Simulation summary

1. cubic tin oxide (SnO) (space group Fm3̄m): PBEsol G_H 23.53 GPa, isotropic Young's modulus in the Voigt–Reuss–Hill (VRH) scheme 65.75 GPa, C11 166.6 GPa, C12 76.54 GPa, C44 14.76 GPa, Hill-averaged Poisson ratio 0.397
2. tetragonal Fe₂Pt₃Pd₃ intermetallic (space group P4mm): MACE-MPA-0 (machine-learned potential) G_H 89.49 GPa, isotropic Young's modulus in the Voigt–Reuss–Hill (VRH) scheme 234.6 GPa, C11 288.6 GPa, C12 166.1 GPa, C13 165.8 GPa, C33 284.5 GPa
3. orthorhombic TaSbO₅ (space group Amm2): SevenNet-0 (machine-learned potential) G_H 67.42 GPa, isotropic Young's modulus in the Voigt–Reuss–Hill (VRH) scheme 180.0 GPa, maximum phonon frequency at Γ (simulation cell) 942.4 1/cm
4. monoclinic ordered GaP₀.₆₂₅As₀.₃₇₅ (space group Pm): GFN1-xTB (tight binding) G_H 35.12 GPa, isotropic Young's modulus in the Voigt–Reuss–Hill (VRH) scheme 89.19 GPa
5. Ba2FeTaO6 (space group P4/mmm): PET-OMat-S (machine-learned potential) (remark: not the ground state) G_H 91.60 GPa, isotropic Young's modulus in the Voigt–Reuss–Hill (VRH) scheme 226.3 GPa, C11 291.1 GPa, C12 91.13 GPa, C13 86.88 GPa, C33 194.0 GPa
6. rock-salt ZrN (space group Fm-3m): CHGNet 0.3.0 (machine-learned potential) G_H 48.02 GPa, isotropic Young's modulus in the Voigt–Reuss–Hill (VRH) scheme 134.3 GPa, C11 289.9 GPa, C12 185.0 GPa, C44 45.30 GPa, Hill-averaged Poisson ratio 0.398; vs expt.: shear modulus 153 GPa (rock salt, average shear modulus), Young's modulus 510 GPa (fcc), C11 471 GPa (rock salt), C12 88 GPa (rock salt), C44 138 GPa (295 K, neutron scattering), Poisson's ratio 0.25
7. orthorhombic titanium niobium silicide (TiNbSi₄) (space group F222): SevenNet-l3i5 (machine-learned potential) G_H 69.17 GPa, isotropic Young's modulus in the Voigt–Reuss–Hill (VRH) scheme 181.4 GPa
8. trigonal barium strontium niobium oxide (BaSr₂Nb₃O₉) (space group P3̄m1): SevenNet-0 (machine-learned potential) G_H 70.23 GPa, isotropic Young's modulus in the Voigt–Reuss–Hill (VRH) scheme 185.3 GPa, C11 261.1 GPa, C12 118.8 GPa, C13 133.3 GPa, C33 242.6 GPa
9. cubic Sc₆Y₂CN (space group Fm3̄m): PET-OMat-S (machine-learned potential) G_H 24.66 GPa, isotropic Young's modulus in the Voigt–Reuss–Hill (VRH) scheme 66.32 GPa, C11 97.00 GPa, C12 58.29 GPa, C44 29.00 GPa
10. LiInSn2O6 (space group R3): SevenNet-0 (machine-learned potential) G_H 51.22 GPa, isotropic Young's modulus in the Voigt–Reuss–Hill (VRH) scheme 133.4 GPa, C11 214.4 GPa, C12 97.36 GPa, C13 66.14 GPa, C33 150.8 GPa
11. beta-SiC: PBEsol+D3(BJ) G_H 188.6 GPa, isotropic Young's modulus in the Voigt–Reuss–Hill (VRH) scheme 442.3 GPa, total energy with respect to the P63mc structure 0.49 meV per atom, Hill-averaged Poisson ratio 0.172, Vickers hardness H_V from an empirical formula 28.48 GPa; vs expt.: shear modulus 186 GPa (β), Young's modulus 450 GPa (polycrystal, CVD, average of commercial grades), Poisson's ratio 0.16 (β, cubic, polycrystal, CVD material), microindentation hardness 2500 kgf/mm², or 24.52 GPa (β, cubic)
12. InAlAs2 (space group P3m1): PBEsol G_H 31.20 GPa, isotropic Young's modulus in the Voigt–Reuss–Hill (VRH) scheme 80.36 GPa, C11 107.9 GPa, C12 45.30 GPa, C13 33.29 GPa
13. triclinic scandium aluminum tungsten oxide (ScAl₅WO₁₂) (space group P1): SevenNet-l3i5 (machine-learned potential) G_H 73.39 GPa, isotropic Young's modulus in the Voigt–Reuss–Hill (VRH) scheme 193.5 GPa
14. tetragonal B₂AsSb (space group P4̄m2): PBEsol G_H 103.3 GPa, isotropic Young's modulus in the Voigt–Reuss–Hill (VRH) scheme 241.1 GPa, C11 269.8 GPa, C12 23.00 GPa, C13 67.14 GPa
15. hexagonal Mo₂Cr₂CN₃ (space group P6̄m2), ordered, space group P6̄m2, 20% unlike pairs: MACE-MPA-0 (machine-learned potential) G_H 171.3 GPa, isotropic Young's modulus in the Voigt–Reuss–Hill (VRH) scheme 448.1 GPa, maximum phonon frequency at Γ (simulation cell) 649.0 1/cm, energy relative to the P3m1 ordering -1.311 meV per atom
16. wurtzite ZnS (space group P6₃mc): PBEsol G_H 33.69 GPa, isotropic Young's modulus in the Voigt–Reuss–Hill (VRH) scheme 88.37 GPa, C11 125.3 GPa, C12 59.36 GPa, C13 46.24 GPa; vs expt.: shear modulus 33.3 GPa (single crystal), Young's modulus 87.3 GPa (single crystal), C11 131.2 GPa, C12 59 GPa (single crystal, ultrasonic), C13 50.9 GPa
17. bcc Mg: MEAM (force field) G_H 18.68 GPa, isotropic Young's modulus in the Voigt–Reuss–Hill (VRH) scheme 48.06 GPa, C11 46.78 GPa, C12 32.86 GPa, C44 35.25 GPa, Hill-averaged Poisson ratio 0.286; vs expt.: Mg (hcp, P63/mmc): shear modulus 16.5 GPa, Young's modulus 44 GPa, Poisson's ratio 0.29 (polycrystal)
18. zinc-blende InP (space group F-43m): LDA G_H 33.88 GPa, isotropic Young's modulus in the Voigt–Reuss–Hill (VRH) scheme 87.98 GPa, C11 101.7 GPa, C12 58.17 GPa, C44 45.57 GPa; vs expt.: shear modulus 33 GPa, Young's modulus 89 GPa, C11 102.2 GPa (single crystal, 298 K), C12 57.6 GPa (single crystal, 298 K), C44 46 GPa
19. cubic magnesium silicide (Mg₂Si) (space group Fm3̄m): r2SCAN G_H 51.23 GPa, isotropic Young's modulus in the Voigt–Reuss–Hill (VRH) scheme 119.0 GPa, C11 128.6 GPa, C12 23.46 GPa, C44 50.37 GPa; vs expt.: shear modulus 47.6 GPa (Voigt average from measured stiffnesses), Young's modulus 110 GPa (resonant ultrasound), C11 121 GPa, C12 22 GPa, C44 46.4 GPa (single crystal, 298 K, adiabatic)
20. rhombohedral InBP₂ (space group R3m): MACE-MPA-0 (machine-learned potential) G_H 22.46 GPa, isotropic Young's modulus in the Voigt–Reuss–Hill (VRH) scheme 61.00 GPa, C11 84.29 GPa, C12 42.11 GPa, C13 76.18 GPa, C33 180.0 GPa
21. trigonal nickel mercury selenide (Ni₂HgSe₃) (space group P3̄m1): PET-OMat-S (machine-learned potential) G_H 17.46 GPa, isotropic Young's modulus in the Voigt–Reuss–Hill (VRH) scheme 46.13 GPa, C11 90.21 GPa, C12 34.05 GPa, C13 25.96 GPa, C33 51.84 GPa
22. trigonal cobalt palladium silicide (CoPd₂Si₆) (space group P3̄m1): SevenNet-l3i5 (machine-learned potential) (remark: doubtful: it relaxed to a cell whose proportions differ from the given one's by over 8%) G_H 17.30 GPa, isotropic Young's modulus in the Voigt–Reuss–Hill (VRH) scheme 49.70 GPa, C11 150.1 GPa, C12 113.1 GPa, C13 119.5 GPa, C33 163.6 GPa
23. Cs2AgGaF6 (space group Fm-3m): PBEsol G_H 14.01 GPa, isotropic Young's modulus in the Voigt–Reuss–Hill (VRH) scheme 38.52 GPa, C11 65.25 GPa, C12 44.64 GPa, C44 17.20 GPa
24. triclinic ordered Ti₀.₅Hf₀.₅SnO₄ (space group P1̄): MACE-MPA-0 (machine-learned potential) G_H 91.29 GPa, isotropic Young's modulus in the Voigt–Reuss–Hill (VRH) scheme 236.2 GPa, Hill-averaged Poisson ratio 0.294, aggregate compressional wave velocity V_P 6.803 km/s, polycrystalline transverse sound velocity 3.677 km/s, Debye temperature derived from elastic moduli 531.8 K
25. CuAu-ordered In₀.₅Ga₀.₅P (space group P4̄m2): PET-OMat-S (machine-learned potential) G_H 37.29 GPa, isotropic Young's modulus in the Voigt–Reuss–Hill (VRH) scheme 94.38 GPa, C11 123.4 GPa, C12 27.47 GPa, C13 49.61 GPa, C33 103.7 GPa
26. trigonal ordered Cd₀.₅Hg₀.₅Se₀.₅Te₀.₅ (space group P3m1): Stillinger-Weber (force field) G_H 19.50 GPa, isotropic Young's modulus in the Voigt–Reuss–Hill (VRH) scheme 51.35 GPa, C11 74.46 GPa, C12 35.42 GPa, C13 30.78 GPa, C33 77.18 GPa
27. cubic TiCo intermetallic (space group Pm3̄m): PET-OMat-S (machine-learned potential) (remark: not the ground state) G_H 62.05 GPa, isotropic Young's modulus in the Voigt–Reuss–Hill (VRH) scheme 163.1 GPa, C11 221.3 GPa, C12 108.4 GPa, C44 66.10 GPa, Hill-averaged Poisson ratio 0.314; vs expt.: shear modulus 54 GPa, Young's modulus 143 GPa, C11 203 GPa (rectangular parallelepiped resonance), C12 129 GPa (rectangular parallelepiped resonance), C44 68 GPa (rectangular parallelepiped resonance)
28. beta-Sn₃N₄: PBEsol G_H 31.36 GPa, isotropic Young's modulus in the Voigt–Reuss–Hill (VRH) scheme 86.24 GPa, C11 142.9 GPa, C12 108.9 GPa, C13 71.47 GPa, C33 257.3 GPa; vs expt.: Sn3N4 (γ, spinel, Fd-3m): shear modulus 64 GPa (nanoindentation)
29. RuCoGeSi (space group P4mm): SevenNet-0 (machine-learned potential) G_H 20.31 GPa, isotropic Young's modulus in the Voigt–Reuss–Hill (VRH) scheme 58.89 GPa, C11 246.9 GPa, C12 149.3 GPa, C13 180.5 GPa, C33 249.4 GPa
30. tetragonal ordered SrZr₀.₅Ti₀.₅O₃ (space group P4/mcc): rigid-ion Morse (force field) G_H 94.79 GPa, isotropic Young's modulus in the Voigt–Reuss–Hill (VRH) scheme 237.9 GPa, maximum phonon frequency at Γ (simulation cell) 955.5 1/cm, energy relative to the I4/m ordering 9.115 meV per atom, Hill-averaged Poisson ratio 0.255, aggregate compressional wave velocity V_P 7.458 km/s
31. rhombohedral MnCdC₂O₆ (space group R3̄), same cell size and shape as MnFeC₂O₆: PET-OMat-S (machine-learned potential) G_H 44.64 GPa, isotropic Young's modulus in the Voigt–Reuss–Hill (VRH) scheme 121.0 GPa, C11 243.8 GPa, C12 124.4 GPa, C13 111.3 GPa, C33 140.4 GPa
32. Ir2Pt2GeSi3 (space group Pm): PET-OMAD-S (machine-learned potential) G_H 75.88 GPa, isotropic Young's modulus in the Voigt–Reuss–Hill (VRH) scheme 201.6 GPa, Hill-averaged Poisson ratio 0.328, aggregate compressional wave velocity V_P 4.766 km/s, polycrystalline transverse sound velocity 2.410 km/s, Debye temperature derived from elastic moduli 327.6 K